According to HSE06@PBE, cubic F6In2KMo (Fm-3m) has a largest local magnetic moment (spin contribution) of 2.452 μ_B.
According to PBE+D3(BJ), As2PBr (P3m1) has a cell length a of 3.698 Å, a c lattice constant of 21.55 Å, a density of 5.088 g/cc and a mean nearest-neighbour (NN) spacing of 2.582 Å.
According to DFT-PBEsol, monoclinic B4NbTi3 (Pm) ((010)-plane biaxial strain: -3.6%) has a mean density of states in a window of roughly ±0.2 eV centred on E_F of 0.459 states/eV per atom.
According to PET-OMat-S (machine-learned potential), InAl5P2As4 (Pmm2) has a volume per atom of 23.5 Å^3/atom.
According to r²SCAN+D3(BJ), orthorhombic BaIO2P (Cmcm) has an enthalpy of formation of -2.07 eV per atom.
According to HSE06@PBE, orthorhombic ordered Hf0.25Zr0.75Se2 (Amm2) has a theoretical minimum direct band gap of 1.328 eV.
At the DFT (LDA) level, L12 FePd3 (Pm-3m) shows a mean density of states in a window of roughly ±0.2 eV centred on E_F of 0.986 states/eV per atom, an average v_F of 2.780 10⁵ m/s, an electron spin polarization in an energy window around E_F of -46.92 % and a largest local magnetic moment (spin contribution) of 3.155 μ_B. In experiments on it, the ordered moment is 2.73 μB (Cu3Au type, for Fe, 300 K, neutron diffraction and magnetization).
According to DFT-PBEsol, trigonal ordered MnSe0.5Te0.5 (P3m1) (cell parameters taken from Zn2SeTe) (remark: doubtful) has a mean density of states in a window of roughly ±0.2 eV centred on E_F of 0.759 states/eV per atom and an electron spin polarization in an energy window around E_F of -55.81 %.
According to LAK, Be3Zn3SSe5 (P3m1) has an effective mass of electrons of 0.30 mₑ.
According to DFT-r2SCAN, ZrSe2 (Fm-3m) has a volume per atom of 23.8 Å^3/atom.
According to DFT-PBEsol, ScCu2GaO4 (P-3m1) has an elastic constant C33 of 440.6 GPa, an elastic constant C44 of 22.90 GPa, a VRH Poisson's ratio of 0.353, a longitudinal sound velocity v_l (polycrystalline) of 6.404 km/s, an isotropic aggregate V_S of 3.053 km/s and a θ_D^el of 449.1 K.
According to DFT-PBEsol, orthorhombic ordered Sc0.25In0.5Al0.25N (Fmmm) has a theoretical VBM–CBM gap of 0.88 eV.
According to DFT-PBEsol, Al2PSb (R3m) has an enthalpy of formation of -0.26 eV per atom.
According to DFT-PBEsol, orthorhombic Co5RuTaTi (Pmm2) has a mean density of states in a window of roughly ±0.2 eV centred on E_F of 1.158 states/eV per atom.
According to DFT-PBEsol, Ta2SiGe3 (Amm2) has a theoretical VBM–CBM gap of 0.00 eV. In experiments on TaGe1.5Si0.5 (alloy), the band gap is 0 eV (metallic, no gap).
According to HSE06@PBE, tetragonal AlF4Tl (I4/mcm) has a theoretical VBM–CBM gap of 5.34 eV.
According to GFN1-xTB (tight binding), HfTi3O8 (C2/m) (+0.75% uniaxial strain along [001]) has a volume per atom of 9.7 Å^3/atom.
According to DFT-r2SCAN, tetragonal GeLi2PbS4 (P-42_1m) has a volume per atom of 22.3 Å^3/atom.
At the rev-vdW-DF2 level, monoclinic HfPtS4 (P2/m) shows a hole conductivity effective mass (directional harmonic mean) of 0.590 mₑ.
According to DFT (LDA), tetragonal ordered Rb0.5Li0.5TaO3 (P4/mmm) has a theoretical VBM–CBM gap of 2.06 eV.
At the PET-OMat-S (machine-learned potential) level, tetragonal CoCuNi (I4mm) shows an enthalpy of formation of 0.06 eV per atom.
According to CHGNet 0.3.0 (machine-learned potential), tetragonal NiO6Sr2W (I4/m) has a volume per atom of 12.8 Å^3/atom. When it is measured, the volume is 12.22 Å³/atom (diffraction).
According to SevenNet-l3i5 (machine-learned potential), monoclinic HfNbO4 (Pc) has an enthalpy of formation of -2.92 eV per atom.
At the B3LYP level, orthorhombic O6Pb2SnTi (Pmm2) ((001)-plane biaxial strain: +0.5%) shows a theoretical minimum direct band gap of 3.481 eV.
At the optB88-vdW level, monoclinic Mo3SnTe8 (Pm) (remark: doubtful: it includes the strain energy of another functional's geometry) shows an enthalpy of formation of -0.09 eV per atom.
At the PBE+U level, monoclinic K2O5Rb2V2 (P2_1/c) shows an enthalpy of formation of -1.97 eV per atom.
At the r²SCAN+rVV10 level, monoclinic In3SSeTe (Cm) shows an effective mass of electrons of 0.14 mₑ.
At the PET-MAD-S 1.6 (machine-learned potential) level, hexagonal Ag2O (under biaxial strain of +4.5% in the (0001) plane, other dimensions fixed) (remark: without LO-TO splitting) shows a highest phonon wavenumber at q = 0 (without LO–TO splitting) of 260 cm^-1. In experiments on unstrained Ag2O (Pn-3m), the highest zone-centre phonon is 540 cm⁻¹ (powder, 300 K, far-infrared absorption).
According to revPBE, cubic ordered Ge0.5Sn0.5O2 (F-43m) has a volume per atom of 26.4 Å^3/atom.
According to DFT-PBEsol, zinc-blende CdS (F-43m) (+3% strain along [001], no Poisson relaxation) has a mean nearest-neighbour (NN) spacing of 2.551 Å, a shortest Cd–X distance (X in the first shell) of 2.551 Å and a longest Cd–X distance (X = first-shell neighbor) of 2.551 Å.
At the DFT-PBE level, monoclinic C2Rh6ScSe2 (Pm) ((010)-plane biaxial strain: +3%) shows a mean density of states in a window of roughly ±0.4 eV centred on E_F of 0.611 states/eV per atom.
According to DFT-PBEsol, a 2D sheet of GaTe (biaxially strained in plane by -2.4%) has a theoretical minimum direct band gap of 2.161 eV.